Simulation summary

At the PET-OMat-S (machine-learned potential) level, Mn$_{6}$Te$_{5}$S (R3) (remark: doubtful: it relaxed to a cell whose proportions differ from the given one's by over 8%) shows a volume of 22 Å³/atom. At the HSE06 hybrid DFT level, CrWB$_{8}$ (Pmn2$_{1}$) shows a calculated band gap of 0.0 eV. At the rVV10 level, TaNbWMo (Imm2) shows a density of states within about 0.4 eV of the Fermi level of 0.755 states/eV per atom. According to optB88-vdW, defect chalcopyrite HgGa2Te4 (I-4) has a calculated smallest direct gap of 0.660 eV. At the rVV10 level, C$_{7}$H$_{5}$IO$_{2}$ (P2$_{1}$) (at p = 1.5 GPa) shows a volume of 11 Å³/atom. Experiment gives C7H5IO2 (P21) at ambient pressure a volume of 11.98 Å³/atom (153 K, diffraction). According to HSE06 hybrid DFT, Cu2Ga2SiGeSe8 (C2) has a calculated smallest direct gap of 2.146 eV. According to MS-PBEl, CSe (Pnma) (at p = 1 GPa) has an electron effective mass of 1.08 m_e. According to DFT (PBEsol), La$_{2}$Sc$_{2}$HfZrPt$_{4}$ (C222) has a density of states within about 0.2 eV of the Fermi level of 0.791 states/eV per atom, a shear modulus (Hill average) of 29.21 GPa, a Young's modulus (Hill average) of 80.84 GPa, a Poisson's ratio (Hill average) of 0.384, a longitudinal speed of sound in a polycrystal of 3.836 km/s and a transverse speed of sound in a polycrystal of 1.667 km/s. At the DFT (PBEsol) level, SrCuIn$_{3}$ (I4mm) shows a volume of 24 Å³/atom. According to DFT (PBEsol), CaMgAuSi$_{2}$ (I$\bar{4}$m2) (remark: without LO-TO splitting) has a highest zone-center phonon of 457 cm-1. According to HSE06 hybrid DFT, Sc$_{3}$TiSn$_{2}$N$_{2}$ (P3m1) (+1.6% equibiaxial strain in (0001)) has a density of states within about 0.2 eV of the Fermi level of 0.332 states/eV per atom, an energy relative to the unstrained cell of 7.412 meV/atom and a mean in-plane stress, positive in tension of 4.474 GPa. According to DFT (PBEsol), Nb$_{2}$MnIn (P4/mmm) (-0.5% equibiaxial strain in (001)) has a volume of 16 Å³/atom.